First-principles data

With PBE+U, we obtain for TiSn2SiO8 [P3m1, no. 156] (under 3 GPa pressure) a CBM effective mass of 0.83 m_0.

Calculations on C15 ScIr2 [Fd-3m, no. 227] ((110) plane strained biaxially by +1.6%) with MACE-MPA-0 (machine-learned potential) yield an atomic volume of 17.0 Å³ per atom. As measured, unstrained ScIr2 (Fd-3m) has a volume of 16.53 Å³/atom (diffraction).

With HSE06@PBE, we obtain for Ba3Sn2 [P43212, no. 96] (uniaxial strain ε = -0.5% along [001]) (remark: doubtful: the k-points may have missed a band edge, or a crossing of bands) a calculated energy gap of 0.87 eV.

Calculations on ThCr2Si2-type YIr2Si2 (under 9 GPa pressure) with SevenNet-0 (machine-learned potential) yield a softest optical mode frequency at q = 0 (negative if unstable) of 100.7 cm^-1.

With PBEsol, we obtain for ordered Hg0.25Zn0.75S [Pm, no. 6] (+3% (010) biaxial strain, out-of-plane dimension fixed) (remark: without LO-TO splitting) an ω_max(Γ) of 311 cm^-1.

Calculations on HgZn2S3 [P3m1, no. 156] ((0001) plane strained biaxially by -0.5%) with r²SCAN yield a calculated direct band gap of 0.717 eV.

Calculations on wurtzite mercuric telluride (under 0.5 GPa pressure) with PET-MAD-S 1.6 (machine-learned potential) yield an enthalpy difference with respect to the P3221 structure of -31.87 meV atom⁻¹.

Calculations on CuAu-ordered GaAs0.5Sb0.5 [P-4m2, no. 115] with r2SCAN+SOC yield an atomic volume of 25.7 Å³ per atom.

With PBE+U, we obtain for cuprite copper(I) oxide a hole effective mass (harmonic mean over directions) of 0.667 m_0, a shear modulus (VRH average) of 7.82 GPa, a Young's modulus E in the Hill approximation of 22.84 GPa, a single-crystal elastic constant C11 of 104.9 GPa and a single-crystal elastic constant C12 of 92.89 GPa. Measurements on it find a hole mass of 0.58 m_e (cyclotron resonance), a shear modulus of 10.3 GPa (single crystal, ultrasonic), a Young's modulus of 30.1 GPa, a C11 of 121 GPa (cuprite, simple cubic, quoted earlier experiment) and a C12 of 108.6 GPa (cuprite, 293 K).

Calculations on Y3Sc2InN6 [P3m1, no. 156] (+1% (0001) biaxial strain, out-of-plane dimension fixed) with PBE yield a hole effective mass (harmonic mean over directions) of 0.596 m_0, an energy relative to the unstrained structure of 3.308 meV atom⁻¹ and an average in-plane stress (tensile positive) of 4.077 GPa.

Calculations on cubic Sc2O3 [Ia-3] with PBEsol yield a D_calc of 3.907 g/cc. Experiment gives it a density of 3.864 g/cm³ (body-centred cubic).

With HSE03, we obtain for hafnia (HfO2) [P42/nmc, no. 137] a calculated energy gap of 6.04 eV. In experiments on HfO2 (amorphous), the band gap is 5.7 eV (electron energy loss spectroscopy).